Q: What does r2SCAN give for Ni<sub>4</sub>P<sub>8</sub>N [P1] (no spin)?
A: The mean atomic volume is 13 Å3/atom.

Task: estimate the r2SCAN+rVV10 result for OsIn<sub>32</sub>As<sub>7</sub>P<sub>24</sub> [P2].
Answer: E<sub>form</sub> -0.3 eV/atom

Task: estimate the r2SCAN result for Sc<sub>2</sub>TeSe [R-3m].
Answer: E<sub>form</sub> -1.6 eV/atom

Q: What does HSE06 give for In<sub>2</sub>HfI<sub>6</sub> [R-3]?
A: The calculated direct band gap is 2.56 eV and the calculated fundamental gap including spin–orbit effects is 2.36 eV.

Q: What does r2SCAN+rVV10 give for ZrTiSe<sub>4</sub> [P2/m]?
A: The E<sub>form</sub> is -1.4 eV/atom.

Q: What does r2SCAN give for chalcopyrite ZnSiAs<sub>2</sub> [I-42d] (elements: As and Zn)?
A: The energy cost of the most favourable interchange of one arsenic atom and one zinc atom is 3.33 eV.

Task: estimate the r2SCAN result for Nb<sub>11</sub>W<sub>5</sub> [Pm-3m].
Answer: total magnetic moment per atom 0.0 μB per atom

Q: What does r2SCAN+rVV10 give for Cs3Hg2MnCl9 [R-3m]?
A: The crystal density is 4.44 g/cm³, the energy above the convex hull of competing phases is 14 meV per atom and the cohesive energy of the solid is 2.94 eV/atom.

Q: What does RPBE give for SrHfAs<sub>2</sub>(10-14) surface [R-3m]?
A: The RPBE E<sub>ads</sub>(CO<sub>2</sub>, molecular) is -0.23 eV.

Task: estimate the r2SCAN result for double perovskite Ca<sub>2</sub>ZnWO<sub>6</sub>.
Answer: mean atomic volume 12 Å3/atom

Task: estimate the r2SCAN result for cubic ZnS(110) surface (remark: on (110), next to S and Zn).
Answer: H<sub>2</sub> dissociation barrier starting from the gas-phase molecule at the r2SCAN level 1.073 eV, H<sub>2</sub> dissociation barrier relative to the adsorbed molecule at the r2SCAN level 1.14 eV, E<sub>TS</sub> for H<sub>2</sub> dissociation in r2SCAN 1.07 eV and energy of dissociatively adsorbed H<sub>2</sub> with adjacent fragments, using the r²SCAN functional 0.83 eV

Task: estimate the HSE06+D3 result for Zn<sub>3</sub>BeSe<sub>4</sub> [I-42m].
Answer: E<sub>form</sub> -0.8 eV/atom

Task: estimate the r2SCAN result for La<sub>3</sub>NiPt [P2<sub>1</sub>/m].
Answer: crystal density 8.25 g/cm³, energy above the convex hull of competing phases 35 meV per atom, cohesive energy of the solid 5.04 eV/atom and electronic density of states at the Fermi level N(E<sub>F</sub>) 0.73 per eV per atom

Task: estimate the r2SCANh result for La<sub>3</sub>CoO<sub>7</sub> [Cmcm].
Answer: mean atomic volume 14 Å3/atom

Task: estimate the r2SCAN+rVV10 result for the (100) surface of Zn2GeTe4 [I-4].
Answer: semilocal IP 4.73 eV and electron affinity E<sub>ea</sub> calculated with a semilocal XC functional 4.26 eV

Q: What does r2SCAN give for Y<sub>2</sub>Cu<sub>3</sub>Ga<sub>5</sub>(010) surface [Ibam]?
A: The WF is 4.1 eV.

Q: What does r2SCAN give for LaNi<sub>2</sub>SnSb(112) surface [P4/nmm] (no spin)?
A: The WF is 3.9 eV.

Q: What does HSE06 give for Zn<sub>2</sub>GeS<sub>4</sub> [I-4]?
A: The mean atomic volume is 21 Å3/atom.

Q: What does HSE06 give for NaScP<sub>2</sub>O<sub>7</sub> [P2<sub>1</sub>/c]?
A: The calculated direct band gap is 7.20 eV.

Q: What does r2SCAN give for PuReB<sub>2</sub> [Pnma]?
A: The largest site-resolved magnetic moment is 4.22 Bohr magnetons, the magnetic polarization J is 0.00 T, the Fermi-level spin polarization magnitude is 0.00 % and the ferromagnetic stabilization energy relative to the lowest competing magnetic order is -27 meV per magnetic atom.

Task: estimate the r2SCAN result for Zr<sub>7</sub>Co<sub>3</sub>(10-10) surface [P6<sub>3</sub>mc] (no spin).
Answer: γ<sub>surf</sub> 1.8 J m-2

Task: estimate the an optimally tuned hybrid with spin-orbit coupling result for spinel ZnSc<sub>2</sub>Se<sub>4</sub>.
Answer: calculated E<sub>g</sub> 1.3 eV
In experiments on it, the band gap is 1.35 eV (powder, diffuse reflectance).

Q: What does a fit to the RPA's screening (on r2SCAN's bands) give for orthorhombic Y<sub>2</sub>TiO<sub>5</sub>?
A: The screening parameter is 1.40 Å⁻¹.

Q: What does HSE06 give for BaGeSi [P2<sub>1</sub>3]?
A: The calculated E<sub>g</sub> is 0.4 eV.